| Compound | Symmetry | Functional | Result | experimental value |
|---|---|---|---|---|
| La2MoSiO8 | P21/c | r2SCAN | electric field gradient Vzz at Mo 7.41 ×10²¹ V/m²; molybdenum electric field gradient (EFG) asymmetry parameter 0.50; unsigned quadrupole coupling constant (QCC) of Mo 3.94 MHz; highest Mo NQR frequency 1.13 MHz; electric field gradient Vzz at Si 1.57 ×10²¹ V/m²; silicon electric field gradient (EFG) asymmetry parameter 0.18 | - |
| Y3NiGa2 | Pnma | r2SCAN | electric field gradient Vzz at Ni 7.68 ×10²¹ V/m²; nickel electric field gradient (EFG) asymmetry parameter 0.27; unsigned quadrupole coupling constant (QCC) of Ni 30.1 MHz; highest Ni NQR frequency 15.2 MHz | - |
| Y3In3TiSe8 | R-3m | r2SCAN+rVV10 | mean Bader effective charge QB of Y 1.92 e; mean Bader effective charge QB of In 0.70 e; mean Bader effective charge QB of Ti 1.74 e; mean Bader effective charge QB of Se -1.20 e | - |
| Sr2Pt2In | C2/c | r2SCAN | V/N 25.2 Å^3/atom | volume = 24.86 Å³/atom (diffraction) |
| La2Ag3InAl4 | P-4m2 | r2SCAN | wavelength of the dip in reflectivity 720 nm; reflectance at the dip minimum 50 % | - |
| LiIrIn2 | Fm-3m | r2SCAN | wavelength of the dip in reflectivity 480 nm; reflectance at the dip minimum 38 % | - |
| MgZr2N3 | Pnma | HSE06 | calculated bandgap energy 0.00 eV | - |
| Ca2Cu7Al12 | P-3 | r2SCAN | shortest Cu–Al bond length 2.48 Å; shortest Ca–Cu bond length 3.09 Å | - |
| AsTe | P-1 | r2SCAN+rVV10 | density of electronic states at εF 0.012 per eV per atom | - |
| Ba2MgS2Br2 | I4/mmm | r2SCAN+rVV10 | formation energy from the elements -2.26 eV per atom | - |
| BaPtCuAl5 | Imm2 | r2SCAN | σ_abs/V for a small spherical nanoparticle in water at λ = 400–700 nm 14 μm²/μm³; σ_abs/V for a small spherical nanoparticle in water at λ = 700–1350 nm 5.6 μm²/μm³ | - |
| Na2CaUTe4 | P2/m | r2SCAN+rVV10 | mean Bader effective charge QB of Na 0.85 e; mean Bader effective charge QB of Ca 1.46 e; mean Bader effective charge QB of U 1.79 e; mean Bader effective charge QB of Te -1.24 e | - |